NaLa2FeO6 [P21/c] by r2SCAN+U -> magnetization M 0.00 μB/atom
P4N2H4S5 [P1] by r2SCAN+D4 -> magnetization M 0.00 μB/atom
sederholmite (nickel(II) selenide) by r2SCAN+rVV10 -> mass per unit volume 7.19 g/cm³, energy relative to competing phases -17 meV atom⁻¹, cohesive energy per atom 4.17 eV/atom; vs observed: density 7.2 g/cm³ (hexagonal, 298 K); NiSe (phase not stated): cohesive energy 728 kJ/mol (heats of formation)
K2MgH4 [I4/mmm] by r2SCAN -> theoretical energy band gap 4.03 eV
RbAgLa2Se4 [R3m] by r2SCAN+rVV10 -> atomic volume 31.0 Å³ per atom
sodium lutetium fluoride [P1] by r2SCAN -> atomic volume 11.6 Å³ per atom
Hg4CdS5 [C2] by r2SCAN -> magnetization M 0.00 μB/atom
LaBiNi2O6 [R3] by r2SCAN+U -> magnetization M 0.00 μB/atom
holmium sesquisulfide [C2/m] by r2SCAN+rVV10 (remark: 4f levels left out) -> theoretical energy band gap 2.05 eV; vs observed: Ho2S3 (monoclinic, P21/m): band gap 2.58 eV
K2BaI4 [Pbam] by r2SCAN+rVV10 -> theoretical energy band gap 4.41 eV
NdNi2O4 [I4_1/a] by PBE (remark: 4f moments left out) -> magnetization M 0.14 μB/atom
K4CuAs2 [R-3m] by PBE -> mass per unit volume 2.40 g/cm³, energy relative to competing phases 36 meV atom⁻¹, cohesive energy per atom 2.18 eV/atom, DOS at EF 0.36 per eV per atom
Bi2Mn2Te5 [P-3m1] by r2SCAN+rVV10 -> atomic volume 30.3 Å³ per atom
Cu2PtCl4F2 [C2/m] by r2SCAN+rVV10 -> maximum on-site magnetic moment 0.67 μB, Js 0.00 T, energy change from FM to the most stable non-FM ordering -14 meV per magnetic atom
Tl2BI6 [I-42m] by r2SCAN -> formation enthalpy -0.37 eV/atom
CoAuTe4 [P2/m] by r2SCAN -> atomic volume 26.3 Å³ per atom
HfZr2I6 [P2_1/m] by r2SCAN+rVV10 -> mass per unit volume 6.39 g/cm³, energy relative to competing phases 20 meV atom⁻¹, cohesive energy per atom 4.02 eV/atom
Th3O2Te3Cl2 [P2_1/m] by r2SCAN+rVV10 -> mass per unit volume 8.09 g/cm³, cohesive energy per atom 6.02 eV/atom
thallium indium ditelluride [I-4m2] by PBE -> formation enthalpy -0.31 eV/atom
calcium titanium oxide [P4mm] by r2SCAN -> atomic volume 11.7 Å³ per atom; vs observed: CaTiO3 (Pnma): volume 11.17 Å³/atom (298 K, diffraction)
K3Fe2O4Cl [C222] by PBE -> atomic volume 23.1 Å³ per atom
Ag3BS3 [R3c] by r2SCAN -> mass per unit volume 5.16 g/cm³, cohesive energy per atom 3.62 eV/atom
CrHfN [P4/nmm], spin-paired calculation by r2SCAN -> atomic volume 11.8 Å³ per atom
U2Si [Cmcm] by r2SCAN -> mass per unit volume 14.04 g/cm³, cohesive energy per atom 5.45 eV/atom, DOS at EF 1.63 per eV per atom
Ag2AlCrO4 [R-3m] by r2SCAN -> formation enthalpy -1.92 eV/atom
LiNbVF6 [P4_2nm] by r2SCAN+U -> atomic volume 12.2 Å³ per atom
CaCd(OH)4 [Pm] by r2SCAN+rVV10 -> formation enthalpy -1.59 eV/atom
LiTaOsAl [F-43m] by PBE -> atomic volume 14.7 Å³ per atom
V2B2As [P-6m2] by PBE -> mass per unit volume 6.26 g/cm³, energy relative to competing phases 33 meV atom⁻¹, cohesive energy per atom 5.91 eV/atom, DOS at EF 0.46 per eV per atom
K2NiO2 [I4/mmm] by r2SCAN+rVV10 -> maximum on-site magnetic moment 1.29 μB, Js 0.00 T, energy change from FM to the most stable non-FM ordering -8 meV per magnetic atom
CrSeS [C2/m] by r2SCAN -> formation enthalpy -0.78 eV/atom
cubic perovskite KMgBr3 by HSE06 -> theoretical energy band gap 3.93 eV